Calculated properties

PBE gives PbZnTe2 (P-4m2, #115) (remark: doubtful) a low-frequency dielectric constant of 14.
r2SCAN predicts that K2CuSb (Cmcm) (+2% biaxial strain in the (001) plane) has a hole conductivity effective mass (directional harmonic mean) of 1.424 m_0, a strain-induced change in total energy of 2.537 meV atom⁻¹ and an average in-plane stress (tensile positive) of 0.648 GPa.
PBEsol predicts that β-lithium orthophosphate (+2.4% axial strain along [001] at fixed cross-section) has a hole conductivity effective mass (directional harmonic mean) of 3.393 m_0.
GW (G₀W₀@PBE) gives rhombohedral potassium metaniobate (-2.4% uniaxial deformation along [11-20]) a calculated direct band gap of 4.107 eV.
WC predicts that nickel (Fm-3m, #225) has a V/N of 10 Å³/atom. When it is measured, the volume is 10.94 Å³/atom (293 K, diffraction).
r2SCAN+rVV10 gives tetragonal BaFe2As2 (I4/mmm) (remark: doubtful) a calculated energy gap of 0.0 eV. As measured, BaFe2As2 (phase not stated) has a band gap of 0 eV (a metal, no gap).
r2SCAN gives Sc2YInO6 (R3, #146) (biaxially strained by +0.5% in the (0001) plane) (remark: doubtful) a hole conductivity effective mass (directional harmonic mean) of 2.940 m_0.
PET-OMAD-S (machine-learned potential) predicts that wurtzite gallium mononitride (+5.4% shear deformation between [0001] and [11-20]) has a strain-induced change in total energy of 8.977 meV atom⁻¹ and a stress in shear of 4.638 GPa.
optB88-vdW predicts that HfTi3O8 (C2/m) (+2.25% shear strain between [100] and [010]) (remark: doubtful) has an electron effective mass m* of 0.96 m_0.
PBE+U predicts that Li3Cr2FeO6 (C2/m, #12) has a ΔEf of -2.3 eV atom⁻¹.
LDA gives zinc germanium dinitride (P3m1, #156) (+0.8% uniaxial deformation along [11-20]) (remark: without LO-TO splitting) a highest optical phonon frequency at Γ of 784 cm-1. As measured, unstrained ZnGeN2 (Pna21) has a highest zone-centre phonon of 785.9 cm⁻¹ (single crystal, polarized micro-Raman).
HSEsol predicts that sodium monoxide (Pn-3m, #224) (in the Ag2O lattice) has a calculated direct band gap of 2.014 eV.